First-principles data

With GGA-PBE, we obtain for CaMgAsBr (space group Pmm2) (at 1 GPa) a mean atomic volume of 31.9 Å^3/atom. With r²SCAN, we obtain for GeC$_3$O$_8$ (space group C2) a mean atomic volume of 8.9 Å^3/atom. Calculations on CoNbSi$_2$ (space group P4/mmm) with GGA-PBE yield a mean atomic volume of 13.3 Å^3/atom. Calculations on PtSTe (space group P-6m2) with rev-vdW-DF2 yield a mean atomic volume of 21.4 Å^3/atom. Calculations on rhombohedral graphite (C) (space group R-3m) (initial symmetry R-3m, configuration 2) with LDA yield a mean atomic volume of 8.5 Å^3/atom. Measurements on it find a volume of 8.74 Å³/atom (diffraction). Calculations on ZrPtS$_4$ (space group P-3m1) with PBE+D3(BJ) yield a mean atomic volume of 19.6 Å^3/atom. With GGA-PBEsol, we obtain for Hf3Zr2C4N (space group Cm) a mean atomic volume of 12.3 Å^3/atom. With LDA, we obtain for TaNb3S8 (space group P2/m) a mean atomic volume of 18.3 Å^3/atom.